{"compound": "alpha-Sn", "space_group": "Fd-3m", "method": "GFN1-xTB (tight binding)", "remark": "without LO-TO splitting", "highest phonon wavenumber at q = 0 (without LO–TO splitting) [cm⁻¹]": 213, "experiment": "Sn (diamond cubic (alpha-Sn), Fd-3m): highest zone-centre phonon 198 cm⁻¹ (film, 300 K, Raman spectroscopy)"}
{"compound": "AlN", "system": "two-dimensional (2D) nanosheet", "method": "DFT (r2SCAN)", "remark": "doubtful; without LO-TO splitting", "highest phonon wavenumber at q = 0 (without LO–TO splitting) [cm⁻¹]": 892}
{"compound": "Ba2HfO4", "space_group": "I4/mmm", "system": "-3% uniaxial strain along [001]", "method": "DFT (PBEsol)", "remark": "without LO-TO splitting", "highest phonon wavenumber at q = 0 (without LO–TO splitting) [cm⁻¹]": 597}
{"compound": "trigonal GaInPAs", "space_group": "No. 156", "system": "(0001) plane strained biaxially by -0.8%", "method": "DFT (PBEsol)", "remark": "without LO-TO splitting", "highest phonon wavenumber at q = 0 (without LO–TO splitting) [cm⁻¹]": 320}
{"compound": "rhombohedral Al2AsP", "space_group": "No. 160", "system": "(11-20) plane strained biaxially by +0.5%", "method": "DFT (PBEsol)", "remark": "without LO-TO splitting", "highest phonon wavenumber at q = 0 (without LO–TO splitting) [cm⁻¹]": 435}
{"compound": "hexagonal NbPF", "space_group": "No. 187", "method": "PBE+D3(BJ)", "remark": "without LO-TO splitting", "highest phonon wavenumber at q = 0 (without LO–TO splitting) [cm⁻¹]": 449}
{"compound": "MgCd2S3", "space_group": "I-4m2", "method": "DFT (PBE)", "remark": "without LO-TO splitting", "highest phonon wavenumber at q = 0 (without LO–TO splitting) [cm⁻¹]": 337}
{"compound": "tetragonal AgInO", "space_group": "No. 123", "method": "DFT (PBE)", "remark": "without LO-TO splitting", "highest phonon wavenumber at q = 0 (without LO–TO splitting) [cm⁻¹]": 325}
{"compound": "Ba2ZrTiO6", "space_group": "Fm-3m", "method": "DFT (PBEsol)", "remark": "without LO-TO splitting", "highest phonon wavenumber at q = 0 (without LO–TO splitting) [cm⁻¹]": 779}
{"compound": "Lu6ZnGeC2", "space_group": "P4/mmm", "method": "PET-MAD-S 1.6 (machine-learned potential)", "remark": "without LO-TO splitting", "highest phonon wavenumber at q = 0 (without LO–TO splitting) [cm⁻¹]": 561}
{"compound": "orthorhombic GeSi7", "space_group": "No. 25", "method": "PET-OMAD-S (machine-learned potential)", "remark": "without LO-TO splitting", "highest phonon wavenumber at q = 0 (without LO–TO splitting) [cm⁻¹]": 498}
{"compound": "tetragonal SnZrSe4", "space_group": "No. 115", "method": "PET-OMat-S (machine-learned potential)", "remark": "without LO-TO splitting", "highest phonon wavenumber at q = 0 (without LO–TO splitting) [cm⁻¹]": 218}
{"compound": "trigonal Ge7Si", "space_group": "No. 156", "system": "(0001) plane strained biaxially by +3%", "method": "GFN1-xTB (tight binding)", "remark": "without LO-TO splitting", "highest phonon wavenumber at q = 0 (without LO–TO splitting) [cm⁻¹]": 299}
{"compound": "cubic RuInF4", "space_group": "No. 215", "method": "MACE-MPA-0 (machine-learned potential)", "remark": "without LO-TO splitting", "highest phonon wavenumber at q = 0 (without LO–TO splitting) [cm⁻¹]": 417}
{"compound": "rhombohedral Cs2ClI", "space_group": "No. 166", "method": "RPBE", "remark": "without LO-TO splitting", "highest phonon wavenumber at q = 0 (without LO–TO splitting) [cm⁻¹]": 88}
{"compound": "La2TiRuO6", "space_group": "P4/mmm", "method": "SevenNet-l3i5 (machine-learned potential)", "remark": "without LO-TO splitting", "highest phonon wavenumber at q = 0 (without LO–TO splitting) [cm⁻¹]": 713}
{"compound": "monoclinic Nb2Sn2PtS10", "space_group": "No. 8", "method": "PET-OMAD-S+D3(BJ) (machine-learned potential)", "remark": "without LO-TO splitting", "highest phonon wavenumber at q = 0 (without LO–TO splitting) [cm⁻¹]": 356}
{"compound": "hexagonal NiLu2Si3", "space_group": "No. 187", "method": "PET-OMat-S (machine-learned potential)", "remark": "without LO-TO splitting", "highest phonon wavenumber at q = 0 (without LO–TO splitting) [cm⁻¹]": 448}
{"compound": "rhombohedral Nb2Ta2HfN5", "space_group": "No. 160", "method": "PET-OMat-S (machine-learned potential)", "remark": "without LO-TO splitting", "highest phonon wavenumber at q = 0 (without LO–TO splitting) [cm⁻¹]": 536}
{"compound": "Ge2SeS", "space_group": "P4/mmm", "method": "PET-OMat-S (machine-learned potential)", "remark": "without LO-TO splitting", "highest phonon wavenumber at q = 0 (without LO–TO splitting) [cm⁻¹]": 136}
{"compound": "hexagonal CuLi2KS2", "space_group": "No. 187", "method": "PET-OMat-S (machine-learned potential)", "remark": "without LO-TO splitting", "highest phonon wavenumber at q = 0 (without LO–TO splitting) [cm⁻¹]": 372}
{"compound": "trigonal GaInN2", "space_group": "No. 156", "system": "(0001) plane strained biaxially by -0.75%", "method": "PET-OMAD-S (machine-learned potential)", "remark": "without LO-TO splitting", "highest phonon wavenumber at q = 0 (without LO–TO splitting) [cm⁻¹]": 647}
{"compound": "cubic PbCdAg2", "space_group": "No. 216", "method": "PET-OMat-S (machine-learned potential)", "remark": "without LO-TO splitting", "highest phonon wavenumber at q = 0 (without LO–TO splitting) [cm⁻¹]": 94}
{"compound": "NbRu2Pt", "space_group": "Fm-3m", "method": "PET-MAD-S 1.6 (machine-learned potential)", "remark": "without LO-TO splitting", "highest phonon wavenumber at q = 0 (without LO–TO splitting) [cm⁻¹]": 157}